Simulation summary

According to r²SCAN, HgCd<sub>3</sub>Sb<sub>4</sub>As<sub>2</sub>P<sub>2</sub> [Cm, #8] has a computed energy band gap of 0.00 eV.
At the HSE level, HgZrTe<sub>2</sub> [R-3m, #166] (using the ZrHgSe<sub>2</sub> cell parameters) shows a computed energy band gap of 0.00 eV.
Measurements on unstrained NbO (Pm-3m) find a band gap of 0 eV (a metal, no gap). At the DFT-LDA level, NbO [Pm-3m, #221] ((110) plane strained biaxially by +3%) shows a computed energy band gap of 0.00 eV.
At the HSE level, Bi<sub>3</sub>SbGe<sub>2</sub>O<sub>10</sub> [P1, #1] shows a computed energy band gap of 3.59 eV.
According to HSE, Cu<sub>5</sub>Au<sub>3</sub> [Cmmm, #65] (P = 12 GPa) has a computed energy band gap of 0.00 eV.
According to r²SCAN, AgF<sub>2</sub>H [P6<sub>3</sub>/mmc, #194] has a computed energy band gap of 2.01 eV.
At the PBE0+SOC level, Cd<sub>3</sub>MgSTe<sub>3</sub> [P3m1, #156] shows a computed energy band gap of 1.98 eV.
According to r²SCAN+D3(BJ), Y2HfN2 [C2/m] has a computed energy band gap of 0.00 eV.